{"compound": "corundum-type indium sesquioxide", "space_group": "R-3c, rhombohedral", "system": "biaxial ε∥ = -2.4%, (0001) plane", "method": "PBE+D3", "calculated direct gap Eg,dir [eV]": 1.271, "measured": "unstrained In2O3 (cubic, Ia-3): band gap 2.8 eV (direct)"}
{"compound": "SnGe3S2Se2", "system": "free-standing 2D crystal", "method": "PBEsol", "remark": "doubtful", "electron affinity [eV]": 3.57}
{"compound": "silver manganese arsenide AgMnAs", "space_group": "P4/nmm, tetragonal", "method": "PBE", "heat of formation [eV atom⁻¹]": 0.09}
{"compound": "Ta-Mo-Mn compound TaMoMn4", "space_group": "P63/mmc, hexagonal", "method": "PBE", "heat of formation [eV atom⁻¹]": -0.11}
{"compound": "ordered Mg0.25Zn0.75O", "space_group": "Pmm2, orthorhombic", "system": "biaxial ε∥ = -1.5%, (001) plane", "method": "PBE", "longest center-to-vertex distance in the O coordination polyhedron [Å]": 2.006, "strain perpendicular to the (001) plane [%]": 2.165}
{"compound": "MnBiSbS4", "system": "free-standing 2D crystal", "method": "PBE", "calculated energy gap [eV]": 0.65}
{"compound": "δ-TiCu", "method": "vdW-DF-cx", "mean atomic volume [Å³/atom]": 13.8, "measured": "volume 14.08 Å³/atom (diffraction)"}
{"compound": "palladium ditelluride", "system": "free-standing 2D crystal", "method": "r²SCAN", "average nearest-neighbor distance [Å]": 2.607, "thickness excluding van der Waals radii [Å]": 1.701, "lattice parameter along the a axis [Å]": 6.081, "b-axis length [Å]": 6.400, "Te-site bond length averaged over the 3 nearest neighbours [Å]": 2.669}
{"compound": "Al2Ga4P3As3", "space_group": "P1", "method": "r²SCAN", "longest center-to-vertex distance in the As coordination polyhedron [Å]": 2.453}
{"compound": "titanium molybdenum niobium oxide TiMo2NbO8", "space_group": "Immm, orthorhombic", "method": "r²SCAN", "calculated energy gap [eV]": 0.00}
{"compound": "SnGe2Pb2", "space_group": "R3m, rhombohedral", "method": "rSCAN", "density of states N(E) averaged over approximately EF ± 0.2 eV [states/eV per atom]": 0.218}
{"compound": "HfLiTeSe", "space_group": "R3m, rhombohedral", "system": "at 8 GPa", "method": "PET-MAD-S 1.6 (machine-learned potential)", "mean atomic volume [Å³/atom]": 19.7}
{"compound": "Sc2Ge2Te5", "space_group": "P-3m1", "method": "LDA", "elastic constant C13 [GPa]": 21.77, "elastic constant C33 [GPa]": 61.76, "elastic constant C44 [GPa]": 19.96}
{"compound": "lithium bismuth titanium oxide LiBiTi2O6", "space_group": "P4/mmm, tetragonal", "method": "revPBE", "calculated energy gap [eV]": 1.99}
{"compound": "Co5Pt2Cu", "space_group": "P3m1", "system": "+1.5% biaxial strain in the (0001) plane", "method": "PBE", "density of states N(E) averaged over approximately EF ± 0.2 eV [states/eV per atom]": 0.917, "spin polarisation in the vicinity of the Fermi level [%]": -62.37, "largest atomic spin magnetic moment [Bohr magnetons]": 1.903}
{"compound": "dipalladium silicide", "space_group": "Fm-3m, cubic", "system": "biaxial ε∥ = +1.5%, (001) plane", "method": "r²SCAN", "lowest Γ-point phonon frequency excluding acoustic modes (imaginary reported as negative) [cm^-1]": 175.0}
{"compound": "BiScSeTe2", "space_group": "R3m", "method": "PBE+D3(BJ)", "lowest Γ-point phonon frequency excluding acoustic modes (imaginary reported as negative) [cm^-1]": 41.80}
{"compound": "Ti-Cr-Sn compound TiCr2Sn6", "space_group": "C222, orthorhombic", "method": "PBE", "remark": "doubtful", "crystallographic density Dx [g cm⁻³]": 7.529, "average nearest-neighbor distance [Å]": 2.951, "lattice parameter along the a axis [Å]": 5.426, "b-axis length [Å]": 9.265, "cell parameter along the c axis [Å]": 7.582, "mean radius of the first coordination shell around the tin site [Å]": 3.190}
{"compound": "Mg-Ag-Sn compound Mg2AgSn2", "space_group": "I41/amd, tetragonal", "method": "PBEsol", "density of states N(E) averaged over approximately EF ± 0.2 eV [states/eV per atom]": 0.417}
{"compound": "zinc metasilicate", "space_group": "Ibam, orthorhombic", "system": "+0.5% strain applied along the [010] axis", "method": "HSE06@PBE", "calculated direct gap Eg,dir [eV]": 5.575}
{"compound": "ordered Hf0.5Ti0.5O2", "space_group": "P4/nbm, tetragonal", "system": "biaxial ε∥ = -2.4%, (001) plane", "method": "SevenNet-0 (machine-learned potential)", "mean atomic volume [Å³/atom]": 10.2}
{"compound": "O3-NaRhO2", "method": "HSE06@PBE", "calculated direct gap Eg,dir [eV]": 3.271, "measured": "band gap 1.8 eV (298 K, UV-vis diffuse reflectance)"}
{"compound": "InSbNAs", "space_group": "P3m1", "method": "PBE", "heat of formation [eV atom⁻¹]": 0.35}
{"compound": "Ag-Al compound Ag3Al5", "space_group": "P4/mmm, tetragonal", "system": "biaxial ε∥ = +1%, (001) plane", "method": "r²SCAN", "lattice parameter along the a axis [Å]": 4.088, "cell parameter along the c axis [Å]": 8.025, "crystallographic density Dx [g cm⁻³]": 5.676, "average nearest-neighbor distance [Å]": 2.861, "shortest Al–neighbor distance in the first coordination shell [Å]": 2.858, "longest center-to-vertex distance in the Al coordination polyhedron [Å]": 2.891}
{"compound": "TiCrSb2", "space_group": "P-3m1", "method": "PBEsol", "lattice parameter along the a axis [Å]": 4.045, "cell parameter along the c axis [Å]": 5.717, "crystallographic density Dx [g cm⁻³]": 7.039, "average nearest-neighbor distance [Å]": 2.711}
{"compound": "Ru-Co-Al compound RuCoAl2", "space_group": "P4/mmm, tetragonal", "system": "at 9 GPa", "method": "PBEsol", "ΔV/V [%]": -3.971}
{"compound": "rubidium cobalt oxide Rb2Co6O7", "space_group": "Pnnm, orthorhombic", "method": "PBE+U", "calculated band gap on the k-point mesh, which may exceed the true gap (0 if below 0.1 eV) [eV]": 1.64}
{"compound": "t-elemental selenium", "method": "PBE", "remark": "doubtful: it relaxed to a cell whose proportions differ from the given one's by over 8%", "bulk modulus K [GPa]": 9, "measured": "bulk modulus 7.9 GPa (hexagonal, piston displacement)"}
{"compound": "CrSeO4", "space_group": "C2/c, monoclinic", "method": "revPBE", "heat of formation [eV atom⁻¹]": -0.67}
{"compound": "lanthanum orthoarsenate", "space_group": "I41/amd, tetragonal", "method": "LDA", "lowest Γ-point phonon frequency excluding acoustic modes (imaginary reported as negative) [cm^-1]": 74.08, "mean high-frequency relative permittivity": 3.689, "directionally averaged long-wavelength refractive index": 1.921, "linear birefringence (e-ray index minus o-ray index)": 0.103}
{"compound": "WMo3Se2Te6", "space_group": "P3m1, trigonal", "system": "+1.5% strain applied along the [1-100] axis", "method": "rev-vdW-DF2", "mean atomic volume [Å³/atom]": 24.3}
{"compound": "zinc indium selenide", "space_group": "Aem2, orthorhombic", "method": "PBEsol", "mean atomic volume [Å³/atom]": 26.3, "measured": "ZnIn2Se4 (I-4): volume 26.60 Å³/atom (diffraction)"}